Computed values

| formula | space group | system | theory | remark | result | experimental value |
|---|---|---|---|---|---|---|
| tetragonal Mn₂CoInN | P4/mmm, #123 | +2% (001) biaxial strain, out-of-plane dimension fixed | PBEsol | - | mean nearest-neighbour distance 2.095 Å; smallest first-neighbour distance of manganese 1.929 Å; longest center-to-vertex distance in the Mn coordination polyhedron 1.929 Å | - |
| trigonal RaAs₂O₆ | P3̄1m, #162 | - | r²SCAN | - | calculated bandgap 3.95 eV | - |
| HfNbCSi | P-3m1 | - | SOGGA | - | V/N 14.3 A^3/atom | - |
| cubic TaNi₇ | Fm3̄m, #225 | under uniaxial strain of +3% in the [110] direction | r²SCAN | - | magnetic moment 0.29 μB per atom | - |
| Ni2Cu | P-3m1 | - | PET-OMat-S (machine-learned potential) | - | V/N 11.0 A^3/atom | - |
| cubic ordered Mg₀.₂₅Zn₀.₇₅S | P4̄3m, #215 | - | HSE06 | - | calculated lowest direct bandgap 3.508 eV; hole effective mass mh* harmonically averaged over directions 0.458 m_0; Hill-averaged shear modulus GH 29.89 GPa; E_VRH 78.58 GPa; C11 94.87 GPa; C12 58.55 GPa | Mg0.25Zn0.75S (alloy, P63mc): band gap = 3.95 eV (film, 300 K, optical transmission) |
| tetragonal ordered ZnS₀.₇₅Se₀.₂₅ | P4̄m2, #115 | - | HSE06 | - | calculated lowest direct bandgap 3.086 eV | - |
| monoclinic AgCu₂Al | Pm, #6 | - | PET-OMAD-S (machine-learned potential) | - | B0 125 GPa | - |
| rhombohedral Pb₂Sn₂MgS₅ | R3m, #160 | - | PBEsol | - | crystal density 5.959 g cm⁻³; mean nearest-neighbour distance 2.819 Å; lattice parameter along the a axis 4.024 Å; lattice parameter c 49.85 Å; ⟨dNN⟩ (Mg site, 6-fold coordination) 2.690 Å | - |
| orthorhombic GeIn₂S₂Te₂ | Pmm2, #25 | 0.5 GPa | r²SCAN | - | D(E) averaged from about 0.4 eV below to about 0.4 eV above EF 0.261 states/eV per atom | - |
| orthorhombic V₃Mn₄Si | Pmmm, #47 | - | MACE-MPA-0 (machine-learned potential) | - | lowest q = 0 optical phonon frequency ν_opt (minus sign if imaginary) 143.4 1/cm | - |
| C7H4Br2S | P21/m | - | rVV10 | - | lowest q = 0 optical phonon frequency ν_opt (minus sign if imaginary) 22.00 1/cm | - |
| orthorhombic V₃GaC | Cmcm, #63 | 3 GPa | r²SCAN | - | D(E) averaged from about 0.2 eV below to about 0.2 eV above EF 0.566 states/eV per atom | - |
| trigonal Nb₅Mo₄ | P3̄m1, #164 | - | AM05 | - | D(E) averaged from about 0.2 eV below to about 0.2 eV above EF 0.603 states/eV per atom | - |
| orthorhombic ScZnAlSn | Pmmm, #47 | - | PBEsol | - | formation energy per atom -0.41 eV atom⁻¹ | - |
| rhombohedral V₃Cr₃Ge₂ | R32, #155 | - | LDA | - | D(E) averaged from about 0.2 eV below to about 0.2 eV above EF 0.505 states/eV per atom | - |
| monoclinic InGa₃N₃Sb | Cm, #8 | - | revTPSS | - | D(E) averaged from about 0.2 eV below to about 0.2 eV above EF 0.170 states/eV per atom | - |
| rhombohedral Sc₄RuCu₂Zn | R3̄m, #166 | - | MACE-MPA-0 (machine-learned potential) | - | V/N 17.4 A^3/atom | - |
| orthorhombic C₁₄H₈Se₂ | Pbca, #61 | 4 GPa | r2SCAN+D3(BJ) | - | hole effective mass mh* harmonically averaged over directions 0.975 m_0 | - |
| orthorhombic ordered Cd₀.₂₅Hg₀.₇₅S₀.₂₅Te₀.₇₅ | Pmm2, #25 | using the ZnHg₃STe₃ cell parameters | r²SCAN | - | calculated bandgap 0.00 eV | - |
| trigonal KLi₂IrH₆ | P3̄m1, #164 | - | LDA | without LO-TO splitting | maximum zone-center phonon frequency (no LO-TO splitting) 2097 1/cm | - |
| cubic V₆MnCo | Pm3̄, #200 | - | SevenNet-l3i5 (machine-learned potential) | - | Hill-averaged shear modulus GH 68.13 GPa; E_VRH 185.3 GPa; C11 299.3 GPa; C12 180.9 GPa; C44 74.82 GPa; polycrystalline Poisson's ratio ν (Hill average) 0.360 | - |
| orthorhombic CsY₂F₇ | Cmmm, #65 | - | AK13 | - | me* 2.54 m_0 | - |
| monoclinic ordered In₀.₅Ga₀.₅Cl₃ | C2, #5 | - | GW (G₀W₀@HSE06) | - | calculated lowest direct bandgap 6.676 eV; median of the energy distribution of optical transitions 11.97 eV | - |
| trigonal ordered In₀.₅Al₀.₅Sb₀.₅As₀.₅ | P3m1, #156 | - | PBEsol | - | Hill-averaged shear modulus GH 26.35 GPa; E_VRH 68.04 GPa; C11 92.75 GPa; C12 39.52 GPa; C13 28.29 GPa; C33 110.6 GPa | - |
| rock-salt CrC | - | under biaxial strain of -3% in the (001) plane | MACE-MPA-0 (machine-learned potential) | - | strain energy Es 33.23 meV per atom; mean in-plane stress (negative in compression) -24.74 GPa | - |
| monoclinic YSeF | C2/m, #12 | - | vdW-DF-cx | - | me* 0.70 m_0 | - |
| GaAl5P6 | P31m | +1% uniaxial strain along [11-20] | PBEsol | - | static dielectric constant κ 11.0 | - |
| tetragonal MgNiN | P4/mmm, #123 | - | RPA@r2SCAN | doubtful: it includes the strain energy of another functional's geometry | formation energy per atom -0.36 eV atom⁻¹ | - |
| orthorhombic AgCoTiO₄ | Pnma, #62 | - | PBE+U | - | V/N 12.2 A^3/atom | - |
| hexagonal Nb₄PbGaC₂ | P6̄m2, #187 | - | LDA | - | V/N 15.0 A^3/atom | - |
| monoclinic TaMo₂W₃Al₂ | C2, #5 | -1.5% (001) biaxial strain, out-of-plane dimension fixed | PBEsol | - | calculated bandgap 0.00 eV | - |